compound  space group  system  experiment  method  remark  result
hcp Rh(0001) slab  P63/mmc  19.5 Å thick film  -  PBEsol  -  mean nearest-neighbor separation 2.659 Å; separation of the film's two opposite outermost atomic planes 17.31 Å; shortest interatomic distance 2.646 Å
N-phase NaNbO3  -  N_O, 1/18 substitution  -  PBE  -  net spin magnetic moment per cell 1 μB; maximum local spin moment 0.514 μB
AlN  -  -  volume 10.43 Å³/atom (diffraction)  PBE  -  V/N 11 Å³/atom
ilmenite-type ZnGeO3  -  Cr_Ge, dopant: Cr, 25%  -  PBE+U  -  net spin magnetic moment per cell 2 μB; maximum local spin moment 2.049 μB
WSeTe  P63mc  -  -  r2SCAN  doubtful: it includes the strain energy of another functional's geometry  formation energy from the elements -0.3 eV/atom
CoNi3HfZrSi4  P2  -  -  PBEsol  -  V/N 13 Å³/atom
TiGe2O6  C2  -  -  revTPSS  doubtful: it includes the strain energy of another functional's geometry  formation energy from the elements -2.1 eV/atom
cubic Na3SbSe4  I-43m  -  -  PBEsol  -  formation energy from the elements -0.7 eV/atom
CuPt-ordered Ga2PAs(11-20) slab  -  7.8 Å thick film  bulk Ga2PAs (alloy, F-43m): band gap 2.0 eV (300 K)  PBE0@PBE  -  calculated band gap 2.4 eV
In2PSb  R3m  -  -  PET-OMAD-S (machine-learned potential)  -  bulk modulus B 50 GPa
α-quartz SiO2  P3221  -  volume 12.56 Å³/atom (298 K, diffraction)  PET-MAD-S 1.6 (machine-learned potential)  -  V/N 13 Å³/atom
FeCo  Pm-3m  -  -  PBEsol  doubtful  D(E) averaged from about 0.4 eV below to about 0.4 eV above EF 0.739 states/eV per atom; near-EF spin polarization -56.85 %
Ti4C3N  R-3m  (11-20) surface, 4.5 Å film  -  r2SCAN  doubtful: it includes the strain energy of another functional's geometry  surface energy per unit area 3.9 J/m²
TaMoN2  P63/mmc  O substituting for N, 1 in 16  -  PBEsol  -  D(E) averaged from about 0.4 eV below to about 0.4 eV above EF 0.276 states/eV per atom
In3Al4GaAs8  Amm2  -  -  PBEsol  -  reciprocal of the direction-averaged inverse hole effective mass 0.142 m0
FeCoB(110) slab  Fmmm  5.3 Å thick film  -  MACE-MPA-0 (machine-learned potential)  -  surface energy per unit area 2.7 J/m²
InGa4P2Sb3  Imm2  -  -  LDA  -  calculated band gap 0.0 eV
Fe3Co2  -  thin film exposing the (0001) face, ~8 Å thick ({111} of the parent cubic lattice), outermost Co replaced by Ni  -  PBEsol  -  work function φ 4.4 eV
Mg2AgCuSb2  R3m  -  -  PBE  -  D(E) averaged from about 0.4 eV below to about 0.4 eV above EF 0.170 states/eV per atom
ZrNbFe4  F-43m  -  -  PBE  -  D(E) averaged from about 0.4 eV below to about 0.4 eV above EF 1.157 states/eV per atom; near-EF spin polarization -13.41 %; maximum local spin moment 1.695 μB
ScMnNi2P2  Pmc21  -  -  PBEsol  -  D(E) averaged from about 0.4 eV below to about 0.4 eV above EF 0.547 states/eV per atom; near-EF spin polarization -1.98 %; maximum local spin moment 2.930 μB
PtTe(11-20) slab  R-3m  7.9 Å thick film  -  vdW-DF-C09  doubtful: it includes the strain energy of another functional's geometry  surface energy per unit area 1.1 J/m²
Zr2HfTiO8  Immm  -  -  PBEsol  -  calculated band gap 2.6 eV
monoclinic CoGe  C2/m  (100) surface, 5.7 Å film  -  PBEsol  -  surface energy per unit area 2.0 J/m²
Y2ScAlN4  I4/mmm  -  -  GW (G₀W₀@PBEsol)  -  calculated band gap 1.2 eV
KTlI2  P4/mmm  neutral Cu_i, calculated in a cell of 32 atoms  -  PBE  -  net spin magnetic moment per cell 1 μB; maximum local spin moment 0.139 μB
CoPtCu(11-20) slab  P3m1  6.6 Å thick film  -  PBEsol  -  D(E) averaged from about 0.2 eV below to about 0.2 eV above EF 1.076 states/eV per atom; near-EF spin polarization -54.45 %; maximum local spin moment 1.914 μB
SnGeSSe3  Pm  neutral Se vacancy (site 2 of 6), 24-atom cell  -  PBEsol+D3(BJ)  -  calculated energy of the lowest unoccupied state relative to the highest occupied state 0.000 eV
MgCd4Se5  Cm  -  -  LDA  -  electron effective mass 0.08 m0
MgZnSn2O6  R3  Sb_Sn (site 2 of 2), 1/8 substitution  -  PBE  doubtful  substitutional energy 1.4 eV
Pb  -  thin film exposing the (0001) face, t ≈ 12 Å, outermost Pb atoms replaced with Na  -  PBE  -  calculated band gap 0.0 eV
B20 CoSi  P213  -  -  PBEsol0  -  calculated energy of the lowest unoccupied state relative to the highest occupied state 0.000 eV